First-principles data

2H-tungsten diselenide [P63/mmc] by revTPSS → a-axis lattice constant 3.271 Å, c lattice constant 13.586 Å [expt.: a = 3.28, c = 12.98 Å (hexagonal)]
tetragonal Tl2CdSnSe4 [I-42m], geometry optimized at the r²SCAN+rVV10 level by G0W0 from r2SCAN → computed minimum direct band gap 1.58 eV [expt.: band gap 1.39 eV (optical)]
B1 lead sulfide by r2SCAN+D3 → a-axis lattice constant 5.940 Å [expt.: a = 5.936 Å (cubic, 299 K)]
tetragonal barium molybdate by BLYP → formation energy per atom -2.75 eV per atom [expt.: formation enthalpy -1550 kJ/mol, or -2.67 eV/atom (scheelite, tetragonal, powder, 298.15 K, solution calorimetry)]
hexagonal holmium manganite [P63cm] by r2SCAN+rVV10 → B_0 178 GPa
fluorite zirconia by HSEsol → ν_TO(Γ) 271 cm-1 [expt.: zone-centre TO phonon 354 cm⁻¹ (fluorite)]
pyrochlore neodymium zirconate by RPBE (remark: the highest polar mode's) → ν_TO(Γ) 461 cm-1
delafossite cuprous chromite by BEEF-vdW, Reuss's bound, as under hydrostatic pressure → B_0 129 GPa [expt.: bulk modulus 156 GPa (delafossite, rhombohedral, powder, high-pressure XRD)]
tetragonal tungsten oxytetrachloride [I4] by PBE+D3 (remark: D3 may have made this false; without LO-TO splitting) → maximum zone-center phonon frequency (no LO-TO splitting) 791 cm-1
monoclinic tungsten dioxide by BLYP → net magnetic moment μ 0.00 μB/atom
cubic Co2FeSi [Fm-3m] by OFR2 → spin magnetic moment μ_S on the cobalt atom 1.44 Bohr magnetons, spin magnetic moment μ_S on the iron atom 2.89 Bohr magnetons [expt.: ordered moment 1.2 μB (L2_1 full Heusler, for Co, 300 K, XMCD at L2), ordered moment 2.6 μB (L2_1 full Heusler, for Fe, 300 K, XMCD at L2)]
alpha-aluminum oxyhydroxide by HSE06+D3 → B_0 168 GPa [expt.: bulk modulus 145.3 GPa (ultrasonics by Haussühl)]
cubic LiCu3TiS4 [P-43m] by vdW-DF2 → a-axis lattice constant 5.656 Å [expt.: a = 5.506 Å (single crystal, 293 K, single-crystal X-ray diffraction)]
orthorhombic silver pyrovanadate [Pbca] by PBE0 (remark: it relaxed far from the starting structure) → average volume per atom 15.8 Å3/atom
Cu2ZnSnSe4 [I-42m] by r2SCAN+rVV10 → cohesive energy 3.48 eV per atom
cubic rubidium calcium fluoride [Pm-3m] by rev-vdW-DF2 → stiffness matrix element C33 114 GPa, stiffness matrix element C44 20.7 GPa, stiffness matrix element C66 20.7 GPa
rock-salt NaBr [Fm-3m] by HSEsol → a-axis lattice constant 5.915 Å [expt.: a = 5.96 Å (rock-salt (B1), 298 K)]
rock salt thorium monocarbide [Fm-3m] by SCAN → average volume per atom 19.1 Å3/atom
monoclinic KInSe2 [C2/c] by optB88-vdW → formation energy per atom -0.94 eV per atom
orthorhombic antimony trifluoride [Ama2] by PET-MAD (a learned potential that was trained on r2SCAN), at its own relaxed structure and not DFT's → formation energy per atom -2.47 eV per atom [expt.: formation enthalpy -915.5 kJ/mol (orthorhombic, 298 K)]
D03 Fe3Ga [Fm-3m] by DFT-PBEsol → formation energy per atom -0.09 eV per atom
rhombohedral perovskite cesium germanium iodide by HSE06+D3 → formation energy per atom -0.93 eV per atom
spinel cadmium chromium selenide [Fd-3m] by HSEsol (remark: of the electrons alone, at long wavelengths) → refraction index 2.99, birefringence 0.000 [expt.: refractive index 3.02 (spinel, 298 K)]
C15 ZrFe2 [Fd-3m] by MS2 → spin magnetic moment μ_S on the zirconium atom 0.43 Bohr magnetons, spin magnetic moment μ_S on the iron atom 1.94 Bohr magnetons [expt.: ordered moment 0.32 μB (for Zr, opposite to the moments of iron, at 4.2 K, by polarised neutron diffraction, on a single crystal), ordered moment 1.56 μB (MgCu2 type, for Fe)]